{"compound": "In2GaP2Bi", "space_group": "P3m1, No. 156", "system": "Se substituting for P (next to 1 Ga and 3 In), 25% Se-doped, at a (0001) biaxial strain of -1% (ordered structure's axes)", "method": "DFT (LDA)", "electronic density of states near the Fermi level (within about 0.4 eV) [states/eV per atom]": 0.251}
{"compound": "β-Si3N4(0001) surface", "system": "d_slab = 7.3 Å", "method": "HSE03", "calculated direct band gap [eV]": 2.981, "expt.": "bulk Si3N4 (cubic spinel, Fd-3m): band gap 4.8 eV (powder, soft X-ray absorption and emission spectroscopy)"}
{"compound": "AgIO3", "space_group": "P63, No. 173", "method": "DFT-HSE06", "calculated max. energy gap near E_F [eV]": 3.760, "calculated energy gap between occupied and unoccupied states [eV]": 3.760, "expt.": "AgIO3 (Pca21): band gap 3.4 eV (approximate value)"}
{"compound": "TaS2", "space_group": "R-3m, No. 166", "system": "freestanding sheet, N = 3 layers", "method": "PBE+D3(BJ)", "D(E_F) [states/eV per atom]": 0.492}
{"compound": "Si2CN4(100) surface", "space_group": "Aea2, No. 41", "system": "d_slab = 8.3 Å", "method": "DFT-PBEsol", "average nearest-neighbor distance [Å]": 1.478, "slab thickness d between the centres of the outermost atoms [Å]": 6.790, "smallest interatomic separation [Å]": 1.199}
{"compound": "GaSn", "space_group": "I-4m2", "system": "Al substituting for Sn, 1 in 16", "method": "DFT-r2SCAN", "electronic density of states near the Fermi level (within about 0.4 eV) [states/eV per atom]": 0.509}
{"compound": "Si2GeN4", "space_group": "P21/m, No. 11", "system": "C substituting for N (site 3 of 4), site fraction 1/16", "method": "SevenNet-l3i5 (machine-learned potential)", "energy of substitution [eV]": 2.86}
{"compound": "NaCl-type AlAs", "system": "neutral vacancy on the As sublattice, 54-atom supercell, Al-rich conditions", "method": "LAK", "remark": "doubtful: it includes the strain energy of another functional's geometry", "defect formation energy [eV]": 0.19}
{"compound": "α-Fe(001) surface", "system": "d_slab = 7.2 Å", "method": "DFT-PBE", "work function Φ [eV]": 3.90, "expt.": "work function 4.67 eV ((001) face)"}
{"compound": "NbMo2S3Se3", "space_group": "Cm", "system": "sheet, 1 layer", "method": "DFT (LDA)", "remark": "doubtful: it includes the strain energy of another functional's geometry", "formation energy per atom [eV/atom]": -0.93}
{"compound": "thortveitite-type Sc2Si2O7", "method": "LAK", "remark": "doubtful: it includes the strain energy of another functional's geometry", "formation energy per atom [eV/atom]": -3.49}
{"compound": "ThPd", "space_group": "Pnma", "system": "Pt substituting for Pd, 1 in 16", "method": "DFT-PBEsol", "electronic density of states near the Fermi level (within about 0.4 eV) [states/eV per atom]": 0.877}
{"compound": "Al2InGa3Sb6", "space_group": "P31m", "system": "Pb substituting for Ga, 1 in 9", "method": "DFT-PBEsol", "unit cell dimension a [Å]": 7.631, "cell parameter along the c axis [Å]": 7.217, "average distance from the dopant site to its 4 nearest neighbors [Å]": 2.926, "relative change in volume per atom [%]": 1.950}
{"compound": "ordered Cd0.5Hg0.5Te(11-20) surface", "space_group": "R3m, No. 160", "system": "d_slab = 4.7 Å", "method": "DFT-r2SCAN", "average nearest-neighbor distance [Å]": 2.763, "slab thickness d between the centres of the outermost atoms [Å]": 2.846, "smallest interatomic separation [Å]": 2.760}
{"compound": "ordered Ge0.5Si0.5O2", "space_group": "C2221, No. 20", "system": "neutral vacancy on the O sublattice (site 2 of 2), 24-atom supercell, elemental reference states", "method": "PBEsol+D3", "remark": "doubtful: it includes the strain energy of another functional's geometry", "defect formation energy [eV]": 3.99}
{"compound": "NaMo3Se3(0001) surface", "space_group": "P63/m, No. 176", "system": "d_slab = 4.5 Å", "method": "DFT-PBEsol", "average nearest-neighbor distance [Å]": 2.606, "slab thickness d between the centres of the outermost atoms [Å]": 2.305, "smallest interatomic separation [Å]": 2.530}
{"compound": "In2Ga3AlN6", "space_group": "P3m1, No. 156", "system": "P substituting for N (site 6 of 6), site fraction 1/24", "method": "DFT-r2SCAN", "energy of substitution [eV]": 1.84}
{"compound": "ordered ScIn0.5Ga0.5O3", "space_group": "P-3m1, No. 164", "system": "neutral vacancy on the O sublattice (next to 3 Ga and 1 Sc), 30-atom supercell, elemental reference states", "method": "DFT-PBE", "remark": "doubtful: it includes the strain energy of another functional's geometry", "defect formation energy [eV]": 3.88}
{"compound": "YPtGa3", "space_group": "I-4m2, No. 119", "system": "neutral vacancy on the Pt sublattice, 25-atom supercell", "method": "DFT-PBEsol", "electronic density of states near the Fermi level (within about 0.4 eV) [states/eV per atom]": 0.399}
{"compound": "GaAl2PSb2", "space_group": "P3m1, No. 156", "method": "PBE+D3", "remark": "doubtful: it includes the strain energy of another functional's geometry", "formation energy per atom [eV/atom]": -0.23}
{"compound": "ordered CuIn0.5Al0.5O2", "space_group": "P-3m1, No. 164", "method": "DFT-PBEsol", "remark": "doubtful", "compression modulus [GPa]": 151}
{"compound": "VNbO4(110) surface", "space_group": "I41md, No. 109", "system": "d_slab = 4.7 Å", "method": "WC", "maximum atom-resolved spin moment [μ_B]": 1.769}
{"compound": "Ba2SrTiMoO8", "space_group": "R3m, No. 160", "method": "PET-MAD-S 1.6 (machine-learned potential)", "largest normal-mode wavenumber at the simulation cell's Brillouin-zone center [cm^-1]": 934.7}
{"compound": "hexagonal close-packed Ni(10-10) surface", "system": "d_slab = 12.9 Å", "method": "DFT-PBE", "work function Φ [eV]": 4.94, "expt.": "Ni (phase not stated): work function 5.15 eV (thermionic)"}
{"compound": "FeCo2Ni2Pd3", "space_group": "Pm", "method": "DFT-PBEsol", "average volume per atom [Å³ per atom]": 12.2}
{"compound": "CoFe(11-20) surface", "space_group": "R-3m, No. 166", "system": "d_slab = 6.3 Å", "method": "DFT-PBE", "magnetic moment per atom [μ_B/atom]": 2.19}
{"compound": "wurtzite Si0.5Ge0.5(11-20) surface", "space_group": "P63mc, No. 186", "system": "H-terminated 7.9 Å slab", "method": "DFT-r2SCAN", "calculated direct band gap [eV]": 2.459}
{"compound": "WSSe", "system": "neutral Se vacancy in a sheet, 36-atom cell", "method": "HSE06@PBE", "calculated max. energy gap near E_F [eV]": 1.796, "calculated energy gap between occupied and unoccupied states [eV]": 1.796}
{"compound": "FeCoB2(010) surface", "space_group": "Pmc21, No. 26", "system": "d_slab = 7.9 Å", "method": "DFT-PBE", "magnetic moment per atom [μ_B/atom]": 0.51}
{"compound": "CuAl2SiN4", "space_group": "P-6m2, No. 187", "method": "PET-MAD-S 1.6 (machine-learned potential)", "elastic stiffness constant C44 [GPa]": 110.2}
{"compound": "ordered LiCl0.8Br0.2", "space_group": "I4/mmm, No. 139", "system": "neutral vacancy on the Li sublattice (next to 6 Cl), 50-atom supercell", "method": "DFT-PBE", "calculated max. energy gap near E_F [eV]": 6.190, "calculated energy gap between occupied and unoccupied states [eV]": 0.000}
{"compound": "ordered Cs0.25K0.75I0.25Br0.75", "space_group": "Pm-3m, No. 221", "system": "neutral vacancy on the Cs sublattice, 32-atom supercell", "method": "DFT-PBEsol", "calculated max. energy gap near E_F [eV]": 4.105, "calculated energy gap between occupied and unoccupied states [eV]": 0.000}